Computed values

## Tl2VF4 [I4/mmm, tetragonal], -3% (110) biaxial strain
r²SCAN results
lattice constant a: 4.149 Å
lattice constant c: 13.53 Å
density: 7.651 g/cm³
mean distance to the nearest neighbour: 2.236 Å
shortest distance from V to its first shell of neighbours: 2.054 Å
longest distance from V to its first shell of neighbours: 2.075 Å

## Ag2InYBa2S2Se4 [C2/m, monoclinic], +0.75% uniaxial strain parallel to [100]
HSE06 results
lattice constant a: 13.98 Å
lattice constant b: 4.192 Å
lattice constant c: 10.57 Å
density: 5.759 g/cm³
mean distance to the nearest neighbour: 2.718 Å
shortest distance from S to its first shell of neighbours: 2.544 Å

## ordered Mg0.75Cd0.25F2 [Cmmm, orthorhombic], +1.5% (100) biaxial strain
GGA-PBEsol results
lattice constant a: 6.634 Å
lattice constant b: 6.871 Å
lattice constant c: 6.445 Å
density: 3.814 g/cm³
mean distance to the nearest neighbour: 2.021 Å
shortest distance from Mg to its first shell of neighbours: 1.967 Å

## AuPd2Te6 [P-31m, trigonal]
r²SCAN results
lattice constant a: 7.131 Å
lattice constant c: 5.186 Å
density: 8.546 g/cm³
mean distance to the nearest neighbour: 2.741 Å

## Pd8Rh [I4/mmm, tetragonal]
r²SCAN results
lattice constant a: 8.278 Å
lattice constant c: 3.899 Å
density: 11.86 g/cm³
mean distance to the nearest neighbour: 2.743 Å
shortest distance from Pd to its first shell of neighbours: 2.738 Å
longest distance from Pd to its first shell of neighbours: 2.785 Å

## GaAlRu4La4 [C2, monoclinic], -2.4% (100) biaxial strain
r²SCAN results
lattice constant a: 10.37 Å
lattice constant b: 5.788 Å
lattice constant c: 7.687 Å
density: 8.061 g/cm³
mean distance to the nearest neighbour: 2.614 Å
shortest distance from Ru to its first shell of neighbours: 2.544 Å

## WSc6O12 [R-3, rhombohedral], at 1.5 GPa
r²SCAN results
lattice constant a: 9.243 Å
lattice constant c: 8.732 Å
density: 4.978 g/cm³
mean distance to the nearest neighbour: 1.996 Å
shortest distance from O to its first shell of neighbours: 1.924 Å
longest distance from O to its first shell of neighbours: 2.211 Å
expt.: WSc6O12 (R-3) at ambient pressure: a = 9.21, c = 8.73 Å

## USb2 [P4/nmm, tetragonal]
GGA-PBEsol results
lattice constant a: 4.254 Å
lattice constant c: 8.511 Å
density: 10.39 g/cm³
mean distance to the nearest neighbour: 3.050 Å
expt.: a = 4.27, c = 8.75 Å (Fe2As type, x-ray diffraction), density 10.04 g/cm³ (tetragonal)

## Pd2W3 [I4/mmm, tetragonal], +2% (110) biaxial strain
r²SCAN results
lattice constant a: 2.680 Å
lattice constant c: 21.45 Å
density: 16.50 g/cm³
mean distance to the nearest neighbour: 2.680 Å
shortest distance from Pd to its first shell of neighbours: 2.680 Å
longest distance from Pd to its first shell of neighbours: 2.894 Å

## C8H12P4 [P-1, triclinic], at 1.5 GPa
rVV10 results
lattice constant a: 5.385 Å
lattice constant b: 6.331 Å
lattice constant c: 7.975 Å
density: 1.472 g/cm³
mean distance to the nearest neighbour: 1.263 Å
shortest distance from C to its first shell of neighbours: 1.094 Å

## In5Au3Ag3Pt [P3m1, trigonal]
r²SCAN results
remark: doubtful: the k-mesh, or the interpolation on it, may be too coarse
lattice constant a: 5.649 Å
lattice constant c: 9.408 Å

## Ru2ZrHfN4 [P3m1, trigonal]
rev-vdW-DF2 results
lattice constant a: 3.181 Å
lattice constant c: 11.77 Å
density: 8.499 g/cm³
mean distance to the nearest neighbour: 2.044 Å

## CrCs4GeBr12 [R-3m, rhombohedral], +3% uniaxial strain parallel to [0001]
GGA-PBEsol results
lattice constant a: 7.435 Å
lattice constant c: 37.77 Å
density: 4.449 g/cm³
mean distance to the nearest neighbour: 2.752 Å
shortest distance from Cr to its first shell of neighbours: 2.455 Å
longest distance from Cr to its first shell of neighbours: 2.455 Å

## FeNa2H4 [Fmmm, orthorhombic], ↑↑ spin arrangement
GGA-PBEsol results
lattice constant a: 4.818 Å
lattice constant b: 4.819 Å
lattice constant c: 11.23 Å
density: 2.696 g/cm³
mean distance to the nearest neighbour: 1.857 Å

## Zn5Hg3S6Te2 [P3m1, trigonal], -0.5% uniaxial strain parallel to [0001]
r²SCAN results
lattice constant a: 4.083 Å
lattice constant c: 26.66 Å
density: 5.938 g/cm³
mean distance to the nearest neighbour: 2.418 Å
shortest distance from S to its first shell of neighbours: 2.298 Å
longest distance from S to its first shell of neighbours: 2.555 Å

## rhombohedral BiBaO3
HSE06 results
lattice constant a: 6.176 Å
lattice constant c: 14.93 Å
density: 7.965 g/cm³
mean distance to the nearest neighbour: 2.250 Å
expt.: a = 6.173, c = 15.015 Å (diffraction); BiBaO3 (orthorhombic): density 7.88 g/cm³

## LiVSe2 [R3m]
HSE06 results
lattice constant a: 3.375 Å
lattice constant c: 20.12 Å
density: 5.415 g/cm³
mean distance to the nearest neighbour: 2.516 Å
shortest distance from V to its first shell of neighbours: 2.481 Å
longest distance from V to its first shell of neighbours: 2.488 Å

## ordered TiSi0.5Ge0.5 [Pmc2_1, orthorhombic]
GGA-PBEsol results
lattice constant a: 3.676 Å
lattice constant b: 5.024 Å
lattice constant c: 6.535 Å
density: 5.405 g/cm³
mean distance to the nearest neighbour: 2.512 Å

## CuScBaSe3 [Cmcm, orthorhombic], +3% uniaxial strain parallel to [100]
r²SCAN results
lattice constant a: 4.187 Å
lattice constant b: 13.76 Å
lattice constant c: 10.22 Å
density: 5.442 g/cm³
mean distance to the nearest neighbour: 2.621 Å
shortest distance from Sc to its first shell of neighbours: 2.711 Å

## Pb4CdS4Se [R3m, rhombohedral], +1.5% uniaxial strain parallel to [11-20]
r²SCAN results
lattice constant a: 4.181 Å
lattice constant c: 50.97 Å
density: 7.341 g/cm³
mean distance to the nearest neighbour: 2.903 Å
shortest distance from Pb to its first shell of neighbours: 2.944 Å
longest distance from Pb to its first shell of neighbours: 3.075 Å

## Al4NiLa2Ge2 [I4/mmm, tetragonal]
r²SCAN results
lattice constant a: 4.258 Å
lattice constant c: 19.97 Å
density: 5.409 g/cm³
mean distance to the nearest neighbour: 2.682 Å

## ZnAuAgSiS4 [I-4, tetragonal], +1% (001) biaxial strain
HSE06 results
lattice constant a: 5.352 Å
lattice constant c: 11.70 Å
density: 5.217 g/cm³
mean distance to the nearest neighbour: 2.272 Å
shortest distance from S to its first shell of neighbours: 2.143 Å
longest distance from S to its first shell of neighbours: 2.551 Å

## Bi4Mg4Na2KCs [I4mm, tetragonal]
HSE06 results
lattice constant a: 6.783 Å
lattice constant c: 17.99 Å
density: 4.618 g/cm³
mean distance to the nearest neighbour: 3.176 Å

## W3S2Te4 [P3m1, trigonal], at 4.5 GPa
r²SCAN+D3(BJ) results
lattice constant a: 3.342 Å
lattice constant c: 20.03 Å
density: 9.650 g/cm³
mean distance to the nearest neighbour: 2.603 Å
mean distance from the W site to its 6 nearest neighbours: 2.603 Å